DFT results

We ran r2SCAN meta-GGA on perovskite NdRhO3 and found that its mean atomic volume is 12 Å³ per atom. In experiments on it, the volume is 12.01 Å³/atom (294 K, diffraction).
When BaRuO4 [P2_1/c] is calculated with r2SCAN meta-GGA, the mean atomic volume is 17 Å³ per atom.
We ran r2SCAN+rVV10 on Ag4WTe4 [P-1] and found that its mean atomic volume is 25 Å³ per atom.
We ran r2SCAN meta-GGA on LiCuP2N4 [I-4] and found that its mean atomic volume is 9 Å³ per atom.
We ran r2SCAN meta-GGA on Mo2FeB2 [P4/mbm] and found that its density is 8.50 g/cm^3, its decomposition energy (negative if stable) is -31 meV per atom, its cohesive energy E_c is 6.11 eV/atom and its DOS at the Fermi level is 0.38 per eV per atom. When it is measured, the density is 8.441 g/cm³.
When ordered Sn0.5Si0.5O2 [Pbcn] is calculated with r2SCAN+rVV10, the mean atomic volume is 10 Å³ per atom.
We ran r2SCAN+rVV10 on ScNbOSe3 [C2/m] and found that its density is 5.90 g/cm^3, its decomposition energy (negative if stable) is 192 meV per atom, its cohesive energy E_c is 5.35 eV/atom and its DOS at the Fermi level is 0.11 per eV per atom.
When SrCdAlF7 [C2/m] is calculated with r2SCAN meta-GGA, the calculated E_gap is 5.6 eV.
When As2TeSe2 [R-3m] is calculated with rev-vdW-DF2, the ΔE_f is 0.0 eV/atom.
We ran r2SCAN+rVV10 on Fe2NbSb [Fm-3m] and found that its net magnetic moment μ is 0.0 Bohr magnetons per atom.
When V5Mn2Zn3 [P6/mmm] is calculated with r2SCAN meta-GGA, the ΔE_f is 0.1 eV/atom.
When YRuVO6 [P2/c] is calculated with r2SCAN meta-GGA, the mean atomic volume is 11 Å³ per atom.
We ran r2SCAN meta-GGA on MgSc3GeN5 [Pm] and found that its density is 4.22 g/cm^3, its decomposition energy (negative if stable) is 259 meV per atom and its cohesive energy E_c is 5.50 eV/atom.
We ran r2SCAN+U on Zn3CoO4 [P3m1] and found that its stabilisation energy of spiral magnetic order with respect to the lowest-energy collinear order is 2.2 meV per magnetic atom, its real-space periodicity of the spiral magnetic order is 5 Å, its departure from collinearity between the closest mutually rotated neighbouring moments in the spiral is 77 deg and its spin rotation per unit length along the spiral propagation direction is 746 ° per nm.
When W2O5 [C2/c] (transition: Néel) is calculated with HSE06 fit to orders, the Néel temperature in the mean-field approximation from a fit to HSE06 energies of magnetic configurations is 322 K, the Weiss temperature θ from exchange constants fitted to HSE06 spin-configuration energies is -105 K, the spin-wave bandwidth (HSE06, total-energy mapping) is 215 meV and the HSE06 magnon velocity v_m by the energy-mapping method is 63.9 km s⁻¹.
When TaFe2Rh [P4/nmm] is calculated with r2SCAN meta-GGA, the ΔE_f is -0.2 eV/atom.
When Ba2NiSbO6 [R-3m] is calculated with r2SCAN meta-GGA, the net magnetic moment μ is 0.0 Bohr magnetons per atom.
We ran r2SCAN meta-GGA on Pd2HfO6 [Pc] and found that its net magnetic moment μ is 0.0 Bohr magnetons per atom.
We ran r2SCAN meta-GGA on C14 Laves phase TaFe2(10-13) and found that its surface energy per unit area is 2.9 J/m^2.
When FeCrO3 [C2/m] is calculated with r2SCAN+U, the calculated smallest direct band-gap energy E_g,dir is 2.38 eV. As measured, FeCrO3 (alloy, R-3c) has a band gap of 1.67 eV (diffuse reflectance at room temperature).
When ordered Na0.5Li1.5TlBi [P-3m1] is calculated with r2SCAN+rVV10, the G is 18 GPa and the E-modulus is 45 GPa.
When Nb3Fe8Zn [P3m1] is calculated with DFT (PBEsol), the density is 8.97 g/cm^3, the decomposition energy (negative if stable) is -2 meV per atom and the DOS at the Fermi level is 0.88 per eV per atom.
We ran r2SCAN+rVV10 on Rb2TiNbSe4 [P3m1] and found that its ΔE_f is -1.3 eV/atom.
We ran r2SCAN+rVV10 on Cu5Se3 [P4_2/mnm] and found that its ΔE_f is -0.2 eV/atom.
When the (151) surface of ZrRh4Ir [Cmmm] is calculated with r2SCAN meta-GGA, the surface energy per unit area is 2.4 J/m^2.
We ran r2SCAN meta-GGA on TiTcO4 [Pnc2] and found that its site magnetic moment (max.) is 1.61 Bohr magnetons, its μ_0M is 0.00 T and its energy change from FM to the most stable non-FM ordering is -70 meV per magnetic atom.
When Sr3MnTc2O9 [C2/c] is calculated with r2SCAN+U, the net magnetic moment μ is 0.0 Bohr magnetons per atom.
We ran r2SCAN+rVV10 on TiTa2O7 [Imma] and found that its mean atomic volume is 13 Å³ per atom.
When InSn2Bi [Pmmn] is calculated with r2SCAN+rVV10, the G is 18 GPa and the E-modulus is 48 GPa.
When TiMo3B8 [R3m] is calculated with r2SCAN meta-GGA, the density is 6.59 g/cm^3, the decomposition energy (negative if stable) is 42 meV per atom, the cohesive energy E_c is 6.50 eV/atom and the DOS at the Fermi level is 0.33 per eV per atom.
We ran r2SCAN meta-GGA on W6Ge [P4/nmm] and found that its density is 17.79 g/cm^3, its decomposition energy (negative if stable) is 43 meV per atom, its cohesive energy E_c is 7.34 eV/atom and its DOS at the Fermi level is 0.34 per eV per atom.
We ran r2SCAN meta-GGA on K3MgHf2Ti2Te10 [P-1] (remark: the magnetic order is undecided) and found that its net magnetic moment μ is 0.1 Bohr magnetons per atom.